DFT results

| Formula | Space group | Case | Theory | Result | lab value |
|---|---|---|---|---|---|
| TlBaInF₆ | No. 216 | - | HSE | calculated smallest direct gap 6.44 eV; density ρ 6.02 g/cm³; signed distance to the hull of all other phases (positive above) 120 meV atom⁻¹ | - |
| Li₇Ag₂As₃ | No. 44 | - | HSE | calculated smallest direct gap 1.15 eV; density ρ 4.51 g/cm³; signed distance to the hull of all other phases (positive above) 24 meV atom⁻¹ | - |
| KAlHF3 | P4bm | - | HSE | calculated smallest direct gap 7.62 eV | - |
| NaVWO₆ | No. 146 | - | GGA-PBE | calculated smallest direct gap 2.16 eV | - |
| K₃NbS₄ | No. 217 | - | HSE | calculated smallest direct gap 3.10 eV | - |
| Zn₃BeS₄ | No. 25 | - | HSE | calculated smallest direct gap 3.88 eV | - |
| CsAlTe₂ | No. 15 | - | HSE | calculated smallest direct gap 3.10 eV; calculated band gap with SOC 2.76 eV | - |
| BaHAt | No. 187 | - | HSE | calculated smallest direct gap 4.40 eV | - |
| scheelite hafnium germanate | - | - | HSE | calculated smallest direct gap 6.36 eV | - |
| CuGaGe₂P₄ | No. 7 | - | HSE | calculated smallest direct gap 1.48 eV | - |
| Mn₅Se₄S | No. 166 | - | HSE | calculated smallest direct gap 3.00 eV | - |
| KLiSe₃ | No. 36 | - | HSE | calculated smallest direct gap 0.86 eV | - |
| KHfTiN3 | Cmcm | - | HSE | calculated smallest direct gap 2.14 eV; density ρ 6.10 g/cm³ | - |
| BaBiO2I | I4mm | - | HSE | calculated smallest direct gap 3.23 eV | - |
| CdZnP2S6 | C2 | - | HSE | calculated smallest direct gap 3.55 eV | - |
| Cs₂PdCl₂F₃ | No. 123 | - | HSE | calculated smallest direct gap 1.52 eV | - |
| Li₂Pb₂Te₃ | No. 166 | - | HSE | calculated smallest direct gap 1.68 eV | - |
| CsCuI₂ | No. 119 | non-spin-polarized | r2SCAN+rVV10 | calculated smallest direct gap 2.38 eV | - |
| ZnAl2Se4 | Fd-3m | - | HSE | calculated smallest direct gap 2.58 eV | ZnAl2Se4 (I-4): band gap = 3.52 eV (13 K, optical energy gap) |
| NaLi₃I₄ | No. 31 | - | r2SCAN+rVV10 | calculated smallest direct gap 4.57 eV | - |
| KTlCl₂ | No. 139 | - | HSE | calculated smallest direct gap 4.34 eV | - |
| NaSrBr₃ | No. 186 | - | GGA-PBEsol | calculated smallest direct gap 4.14 eV | - |
| CsHgTeF | No. 36 | - | r2SCAN+rVV10 | calculated smallest direct gap 0.76 eV | - |
| RbAc₂CuTeS₃ | No. 63 | - | HSE | calculated smallest direct gap 2.57 eV | - |
| Na₃V₅O₁₄ | No. 157 | - | HSE | calculated smallest direct gap 3.70 eV | - |
| tin diiodide | No. 59 | - | HSE | calculated smallest direct gap 1.95 eV | SnI2 (layered 2H-PbI2 type (1T) monolayer, P-3m1): band gap = 2.9 eV (monolayer, film, scanning tunnelling spectroscopy) |
| Cd₃AsBr₃ | No. 6 | - | HSE | calculated smallest direct gap 1.73 eV | - |
| K₃(CO₃)F | No. 160 | - | HSE | calculated smallest direct gap 5.82 eV | - |
| iron sulfarsenide | No. 4 | - | r²SCAN | calculated smallest direct gap 1.03 eV | FeAsS (P21/c): band gap = 0.78 eV |
| GaBr₂O₄(ClO₂) | No. 1 | - | r²SCAN | calculated smallest direct gap 2.57 eV | - |
| Ca₂Ti₃O₈ | No. 35 | - | HSE | calculated smallest direct gap 4.67 eV | - |
| Sr₂Hg₂U₃O₁₂ | No. 12 | - | HSE | calculated smallest direct gap 2.62 eV | - |